First-principles data

Compound; Symmetry; Case; Method; Result; experiment
Cs3Fe2F9; P63/mmc; -; r²SCAN+U; calculated band gap 3.97 eV; -
Cd4Te3S; P-4m2; -; r²SCAN+rVV10; net moment 0.00 μB per atom; -
HfTi5N4; C2/m; (100) surface plane; RPA, on RPBE's structures; adsorption energy of CO in the RPA -3.75 eV; -
Fe5GaAl4; P4/mmm; -; r2SCAN; "shear modulus 80 GPa; Young's modulus 203 GPa"; -
MgHgTe2; I-42d; -; HSE06+D3; calculated band gap 1.77 eV; -
K2GeTeO6; R3; -; HSE06; volume 14.3 Å³ per atom; -
Mo2RuB2; Pnnm; (110) surface; r2SCAN; surface energy 3.04 J/m²; -
WZn7Ge8As12P4; P1; -; HSE06; calculated band gap 0.46 eV; -
BaPd5Sn3; Cmcm; (010) surface plane; RPBE; "adsorption energy of H by RPBE 0.20 eV; adsorption energy of CO by RPBE -1.11 eV; adsorption energy of H less that of CO by RPBE 1.32 eV"; -
Nb4VNi4P4; I4/m; -; r2SCAN; energy of formation -0.92 eV per atom; -
Ba3ZrRu2O9; P63/mmc; (10-10) surface plane; r2SCAN; work function 3.49 eV; -
monoclinic Ba2BiTaO6; -; -; G0W0 with spin-orbit coupling; calculated band gap 3.27 eV; Ba2BiTaO6 (R-3): band gap 3.2 eV (film, 40 nm, optical absorption)
NaTbZnSe3; Cmcm; -; r²SCAN+rVV10; "shear modulus 16 GPa; Young's modulus 42 GPa"; -
Zn3Mo2O9; P21/m; (101) surface plane; the study of adsorption in HSE06+D4 (starting from r²SCAN's structures); adsorption energy of OH by HSE06+D4 2.26 eV; -
Mg2Al2Po5; C2; -; r2SCAN; net moment 0.00 μB per atom; -
Pb31SnSe32; Pm-3m; element: Sn; r²SCAN+rVV10, harmonic; root-mean-square displacement of Sn along one axis at 298 K by r2SCAN 0.158 Å; -